First-principles data

With mBEEF, we obtain for N2Sc3 [P-3m1] a volume of 14 Å^3/atom.
With HSE06, we obtain for Ba2BiO6Sc [R-3] (biaxially strained by +2% in the (0001) plane) a volume of 15 Å^3/atom.
With PBEsol, we obtain for PbS2 [P42/mnm] a volume of 26 Å^3/atom.
With r²SCAN, we obtain for GeSiO4 [I41md] (+1% uniaxial strain along [110]) a volume of 9 Å^3/atom.
Calculations on TeZn [I4/m] with r²SCAN yield a volume of 34 Å^3/atom. Measurements on TeZn (F-43m) find a volume of 28.22 Å³/atom (diffraction).
With HSE06, we obtain for Mg5Y [Cmmm] a volume of 25 Å^3/atom.
Calculations on BaZn2Si [R-3m] with LDA yield a volume of 22 Å^3/atom.
With r²SCAN, we obtain for stannite Cu2ZnGeS4 [I-42m] a volume of 19 Å^3/atom.
With PBEsol, we obtain for AlGa2P3 [P3m1] a volume of 20 Å^3/atom.
Calculations on Al3As2GaN2 [Amm2] with HSE06 yield a volume of 16 Å^3/atom.
Calculations on AlPt4Ti [Cmmm] with r²SCAN yield a volume of 15 Å^3/atom.
Calculations on CGe2Si [Pmm2] (biaxially strained by +1.5% in the (001) plane) with r2SCAN+D3(BJ)-ATM (remark: doubtful: the k-mesh, or the interpolation on it, may be too coarse) yield a volume of 16 Å^3/atom.